First-principles data

We ran GGA-PBE on DyFe4B4 (P42/n) and found that its lattice constant a is 6.940 Å and its unit-cell edge length c is 3.815 Å.

When MoGeO4 (I-4m2) (at 6 GPa) is calculated with GGA-PBEsol, the lattice constant a is 3.750 Å, the unit-cell edge length c is 9.718 Å, the ρ$_{calc}$ is 5.651 g/cm³, the mean nearest-neighbour distance is 1.915 Å and the mean Mo-site bond distance (CN = 6) is 1.970 Å.

When HfZrTi2Se8 (P3m1) is calculated with r2SCAN+D3(BJ), the lattice constant a is 3.663 Å, the unit-cell edge length c is 24.34 Å, the ρ$_{calc}$ is 5.855 g/cm³, the mean nearest-neighbour distance is 2.615 Å, the shortest center-to-vertex distance in the Ti coordination polyhedron is 2.575 Å and the maximum first-shell bond length around titanium is 2.575 Å.

We ran PBE+D3(BJ) on trigonal Ga$_3$InSe$_4$ (P3m1, #156) and found that its lattice constant a is 3.836 Å, its unit-cell edge length c is 16.10 Å, its ρ$_{calc}$ is 5.179 g/cm³ and its mean nearest-neighbour distance is 2.517 Å.

We ran GGA-PBE on RuCo4Cu (C2/m) (-1.2% uniaxial strain along [100]) and found that its lattice constant a is 8.376 Å, its cell parameter along the b axis is 2.553 Å, its unit-cell edge length c is 7.120 Å, its ρ$_{calc}$ is 9.633 g/cm³, its mean nearest-neighbour distance is 2.497 Å and its shortest center-to-vertex distance in the Ru coordination polyhedron is 2.504 Å.

When hexagonal ReWSe$_4$ (P$\bar{6}$m2, #187) (under an applied pressure of 1 GPa) is calculated with PBE+D3(BJ), the lattice constant a is 3.252 Å, the ρ$_{calc}$ is 9.886 g/cm³, the mean nearest-neighbour distance is 2.528 Å, the shortest center-to-vertex distance in the W coordination polyhedron is 2.532 Å, the maximum first-shell bond length around tungsten is 2.532 Å and the relative volume change is -2.245 %.

Measurements on unstrained Ge3N4 (P31c) find a = 8.202, c = 5.941 Å (powder). Measurements on unstrained Ge3N4 (α, P31c) find a density of 5.25 g/cm³. We ran GGA-PBEsol on α-germanium(IV) nitride ((11$\bar{2}$0) biaxial strain, ε = +3%) and found that its lattice constant a is 8.373 Å, its unit-cell edge length c is 6.130 Å, its ρ$_{calc}$ is 5.021 g/cm³, its mean nearest-neighbour distance is 1.853 Å, its shortest center-to-vertex distance in the N coordination polyhedron is 1.842 Å and its maximum first-shell bond length around nitrogen is 1.883 Å.

We ran GGA-PBEsol on cubic Co$_4$NbTi (F$\bar{4}$3m, #216) ((111) biaxial strain, ε = +3.6%) and found that its lattice constant a is 6.718 Å, its ρ$_{calc}$ is 8.266 g/cm³, its mean nearest-neighbour distance is 2.446 Å, its shortest center-to-vertex distance in the Nb coordination polyhedron is 2.713 Å, its maximum first-shell bond length around niobium is 2.933 Å and its ε$_{zz}$ (z normal to the (111) plane) is -2.317 %.